Calculated properties

Calculations on PdIrZr₂ [Amm2, No. 38] with r2SCAN yield an average volume per atom of 19 A^3/atom. Calculations on YNaRbF₅ [C2/c, No. 15] with r2SCAN yield an average volume per atom of 20 A^3/atom. Calculations on Al₆Ca₁₀Ge₉ [R3̄m, No. 166] with r2SCAN yield an average volume per atom of 23 A^3/atom. With r²SCAN+rVV10, we obtain for C₉H₁₄BrNO [Cc, No. 9] an average volume per atom of 8 A^3/atom. Calculations on LiPuO2(PO4) [P-1] with r²SCAN+U yield an average volume per atom of 13 A^3/atom. With r²SCAN+rVV10, we obtain for Sr2CaSnO [P4/mmm] an average volume per atom of 25 A^3/atom. Calculations on TiMn3P2 [C2/m] with r2SCAN yield an average volume per atom of 13 A^3/atom. Calculations on BeCdS₂ [Pmc2₁, No. 26] with r2SCAN yield an average volume per atom of 19 A^3/atom. With r²SCAN+rVV10, we obtain for Ba₂TlSbS₅ [Cmc2₁, No. 36] an average volume per atom of 27 A^3/atom. With r²SCAN+rVV10, we obtain for Sc₃SbTe₂ [C2/c, No. 15] an average volume per atom of 25 A^3/atom. With r²SCAN+rVV10, we obtain for Cs₃HSe [Pmmn, No. 59] an average volume per atom of 37 A^3/atom. In the lab, Ir3ScSi7 (R-3c) shows a volume of 14.70 Å³/atom (diffraction). With r2SCAN, we obtain for Ir₃ScSi₇ [R3̄c, No. 167] an average volume per atom of 15 A^3/atom. Calculations on ZnRu₂Sc₃ [P4/mmm, No. 123] with r2SCAN yield an average volume per atom of 17 A^3/atom. Calculations on La2Ni4AuSn3 [P-4m2] with r2SCAN yield an average volume per atom of 20 A^3/atom. Calculations on Np₃NiO₁₀ [P1̄, No. 2] with r2SCAN yield an average volume per atom of 14 A^3/atom. Calculations on NiCoSi [Pnma, No. 62] with r2SCAN yield an average volume per atom of 11 A^3/atom. Calculations on Al₆NiCo₅ [Cmmm, No. 65] with r2SCAN yield an average volume per atom of 12 A^3/atom. With r2SCAN, we obtain for FePtAl2 [P4/mmm] an average volume per atom of 14 A^3/atom. Calculations on Zr2Ni3Ga5 [Cmc21] with r2SCAN yield an average volume per atom of 15 A^3/atom. Calculations on Fe₄TaTi [P3̄m1, No. 164] with r2SCAN yield an average volume per atom of 13 A^3/atom. In the lab, AgH3C5O3S (P-1) shows a volume of 10.92 Å³/atom (293 K, diffraction). With r2SCAN, we obtain for AgH₃C₅O₃S [P1̄, No. 2] an average volume per atom of 11 A^3/atom. Calculations on Mn2PdPt5 [Pbam] with r2SCAN yield an average volume per atom of 15 A^3/atom. Calculations on TiFe₂Bi₂PbO₉ [Cmm2, No. 35] with r²SCAN+U yield an average volume per atom of 13 A^3/atom. With r2SCAN, we obtain for Ga₃Ir₄MnLa₂ [P4̄m2, No. 115] an average volume per atom of 19 A^3/atom. With r2SCAN, we obtain for RuCr₂Nb₃ [P4/mmm, No. 123] an average volume per atom of 15 A^3/atom. Calculations on YCaSi₂ [Amm2, No. 38] with r2SCAN yield an average volume per atom of 22 A^3/atom. With r²SCAN+rVV10, we obtain for CsGeH [P21/m] an average volume per atom of 27 A^3/atom. Calculations on Pd₄IrSc₅ [P4/mmm, No. 123] with r2SCAN yield an average volume per atom of 18 A^3/atom. With r2SCAN, we obtain for Ti₂Sc₄Si₃N₃ [C2/c, No. 15] an average volume per atom of 14 A^3/atom. Calculations on CrP₂O₆ [C2/c, No. 15] with r²SCAN+U yield an average volume per atom of 13 A^3/atom. Calculations on CuAuO2 [R-3m] with r2SCAN yield an average volume per atom of 12 A^3/atom. Calculations on V₃Nb₂Si [R3̄m, No. 166] with r2SCAN yield an average volume per atom of 15 A^3/atom.